compound  space group  system  functional  remark  result  observed
TiRuRhIn  No. 216  -  MS1  -  E_form -0.67 eV per atom  -
Ta7Ge  I4/mmm  -  PBEsol  -  E_form -0.02 eV per atom  -
trigonal Se  P3121  -  rev-vdW-DF2  doubtful: it relaxed to a cell whose proportions differ from the given one's by over 8%  atomic volume 25.2 Å3/atom  volume 27.10 Å³/atom (diffraction)
Sc5Bi4S  I4/mmm  on the lattice of Sc5Sb4S  PET-OMat-S (machine-learned potential)  -  bulk modulus K 77 GPa  -